Calculated properties

crystal; symmetry; case; experiment; method; V/N [Å3/atom]
tetragonal Rh2LaAs2; P4/nmm; spin-restricted; -; DFT (r2SCAN); 18.6
Li2GeIrO6; Pnn2; -; -; DFT (r2SCAN); 9.8
tetragonal ScKRb2F6; I4/m; -; volume 18.27 Å³/atom (240 K, diffraction); DFT (r2SCAN); 18.1
tetragonal PtK2Cl5; P4/mmm; -; -; HSEsol; 28.7
orthorhombic In4Pt2Y3La2; Pbam; -; -; DFT (r2SCAN); 26.0
K3FeBrF5; P4/m; -; -; r2SCAN+U; 19.6
rhombohedral ScAgTe2; R-3m; -; -; DFT (r2SCAN); 26.9
tetragonal HfCu2Li2S4; I-42m; -; -; DFT (PBE); 20.5
tetragonal MnNiTl2Cl6; P4/mmm; -; -; r2SCAN+U+rVV10; 23.5
orthorhombic SnNi2YLu; Pmmn; -; -; DFT (r2SCAN); 19.2
trigonal Ti2ZrCl6; P-31m; -; -; r2SCAN+rVV10; 20.9
NpCoB4; Pbam; -; -; DFT (PBEsol); 9.1
trigonal PbHgBa; P-3m1; -; -; DFT (r2SCAN); 35.0
Cs2AgRhCl6; P4/mmm; -; -; r2SCAN+rVV10; 25.9
orthorhombic ScYSi3; Fmmm; -; -; DFT (r2SCAN); 19.3
LiGaS2; Pna21; -; volume 19.90 Å³/atom (diffraction); r2SCANh; 20.0